Calculated properties

GGA-PBE run on intermetallic TiRuAgCu (space group I-4m2, tetragonal) (remark: doubtful) finished: density of states N(E) averaged over approximately EF ± 0.2 eV = 0.412 states/eV per atom
r²SCAN run on GaPbGeH (space group P3m1, trigonal) finished: density of states N(E) averaged over approximately EF ± 0.2 eV = 0.160 states/eV per atom, ⟨vF⟩ = 5.753 10⁵ m/s
GGA-PBEsol run on hcp Sc (space group P63/mmc) finished: density of states N(E) averaged over approximately EF ± 0.2 eV = 1.932 states/eV per atom, ⟨vF⟩ = 2.368 10⁵ m/s, Hill shear modulus = 34.40 GPa, polycrystalline Young's modulus (Hill) = 85.98 GPa, single-crystal elastic constant C11 = 106.8 GPa, single-crystal elastic constant C12 = 39.11 GPa; vs experiment: shear modulus 29.1 GPa (hexagonal), Young's modulus 74.4 GPa (hexagonal), C11 98.6 GPa (single crystal, 300 K), C12 45.7 GPa (α, close-packed hexagonal, single crystal, 300 K)
r²SCAN run on Ta2RuAl5 (space group P4/mmm) finished: density of states N(E) averaged over approximately EF ± 0.2 eV = 0.488 states/eV per atom